1. Pt2Pd4GeSi2 in No. 1, neutral point defect Pd_Pt (3-fold site), supercell of 27 atoms: r²SCAN+D3(BJ)+SOC density of states within about 0.4 eV of the Fermi energy 0.213 states/eV per atom
2. lutetium orthotantalate (LuTaO4) in No. 88: MACE-MPA-0 (machine-learned potential) cell volume per atom 12.1 Å³ per atom [experiment: LuTaO4 (P2/c): volume = 11.92 Å³/atom (diffraction)]
3. Ba2Pd6SiP in No. 166, neutral point defect V_Pd, relative to the pure elements, supercell of 30 atoms: DFT (PBEsol) formation energy E_f 1.19 eV
4. Cs2MgFeC6N6 in No. 225, neutral point defect V_C, supercell of 32 atoms: DD-PBE0 computed widest band gap in the vicinity of the Fermi level 6.062 eV, computed HOMO-LUMO gap 6.062 eV, net spin magnetisation per cell 2 μB, largest single-site spin moment (m_max) 1.283 μB
5. Ta5WPt2 in No. 115: HSE06 hybrid DFT (remark: doubtful: it includes the strain energy of another functional's geometry) mixing energy relative to W3Pt and Ta3Pt in the Pm-3n structure -13.17 meV atom⁻¹
6. A15 V3Ir in No. 223, point defect Ge_Ir, 1 of 8 replaced: HSE06 hybrid DFT ΔE_sub 1.33 eV
7. BaCu2Ga5 in Immm, Ni substituting for Cu, 1 in 8: optPBE-vdW density of states within about 0.4 eV of the Fermi energy 0.339 states/eV per atom
8. Sc2SnN in No. 194, (11-20) slab, 6.5 Å slab: r²SCAN+SOC density of states within about 0.2 eV of the Fermi energy 0.675 states/eV per atom
9. Ba2Pt5Ga4 in No. 69, point defect Al_Ga, 1 of 12 replaced: r²SCAN+SOC density of states within about 0.4 eV of the Fermi energy 0.372 states/eV per atom
10. LaPd4Sn6, (001) film, about 10 Å thick (on the ordered crystal's own axes), with In for the outermost Sn: DFT (PBEsol) mean NN distance 2.684 Å, thickness t measured between outermost atomic centres 9.220 Å, substituent–host NN distance in the slab 2.804 Å
11. Ca4Ga8SnGe3 in No. 139: PET-MAD-S 1.6 (machine-learned potential) K0 45 GPa
12. ScHfTi2Sb2 in No. 107, (100) slab, 7.9 Å slab: r2SCAN meta-GGA workfunction 3.90 eV
13. Ag2Al in No. 129, (100) slab, 4.3 Å slab: DFT (PBEsol) (remark: doubtful) density of states within about 0.2 eV of the Fermi energy 0.416 states/eV per atom
14. Y2PdGa in Fm-3m: HSE06 hybrid DFT computed band gap 0.00 eV
15. LaYAgAl in No. 216: r²SCAN+rVV10 (remark: doubtful: it includes the strain energy of another functional's geometry) ΔHf -0.34 eV/atom
16. Zr2Nb2C3 in R-3m: MACE-MPA-0 (machine-learned potential) ΔHf -0.64 eV/atom
17. BaPdSi3 in No. 107, (100) slab, 8.7 Å slab: MS-PBEl computed band gap 0.00 eV
18. TbIr2Ge2 in No. 129, (100) slab, 8.3 Å slab: DFT (PBEsol) mean NN distance 2.545 Å, separation of the film's two opposite outermost atomic planes 6.683 Å, shortest interatomic contact 2.418 Å
19. Na2AcSbTe4 in No. 10: HSE06 hybrid DFT computed widest band gap in the vicinity of the Fermi level 1.268 eV, computed HOMO-LUMO gap 1.268 eV
20. antiperovskite La3InO in Pm-3m, neutral La vacancy, 40-atom cell: HSE06 hybrid DFT density of states within about 0.4 eV of the Fermi energy 0.468 states/eV per atom
21. Ca3SnF2 in No. 63, neutral point defect V_Sn, supercell of 24 atoms: mTASK net spin magnetisation per cell 2 μB, largest single-site spin moment (m_max) 0.064 μB
22. Ga4NP2As in No. 8, point defect O_P (site 2 of 2), 1 of 8 replaced: HSE06 hybrid DFT computed HOMO-LUMO gap 0.000 eV
23. α-tellurium(IV) oxide in No. 92, point defect Cd_Te, 1 of 16 replaced: mTASK computed widest band gap in the vicinity of the Fermi level 3.091 eV, computed HOMO-LUMO gap 0.000 eV [experiment: undoped TeO2 (P41212): optical gap = 3.5 eV]
24. Sr3Ga2As4 in No. 15, point defect La_Sr (6-fold site), 1 of 12 replaced: HSE06 hybrid DFT computed widest band gap in the vicinity of the Fermi level 1.208 eV, computed HOMO-LUMO gap 0.000 eV
25. GeO2, (001) film, about 10 Å thick, with Se for the outermost O: r2SCAN meta-GGA valence band maximum below the vacuum level 6.75 eV
26. TiCuAl6 in Cmmm, neutral Ti vacancy, 32-atom cell, from the pure elements: r2SCAN meta-GGA formation energy E_f 2.61 eV
27. KTlTe5 in No. 8: r2SCAN meta-GGA density of states within about 0.4 eV of the Fermi energy 0.143 states/eV per atom
28. ordered W2.5Mo0.5Ni in No. 115: DFT (PBEsol) θD from the mean sound velocity 389.3 K
29. SnGe11 in Pmm2, neutral Li interstitial, 24-atom cell: r2SCAN meta-GGA largest displacement of a host atom 0.112 Å
30. Ba2CuBiO6 in No. 139, neutral point defect V_O (site 1 of 2), supercell of 40 atoms: rMS-RPBEl computed HOMO-LUMO gap 0.000 eV
31. Rb2CrH5 in P4/mmm, neutral Cr vacancy, 32-atom cell: TM (remark: not the ground state) net spin magnetisation per cell 9.932 μB, largest single-site spin moment (m_max) 3.382 μB
32. Y2Co2Ga in No. 127, neutral point defect V_Co, supercell of 30 atoms: r2SCAN meta-GGA largest displacement of a host atom 0.165 Å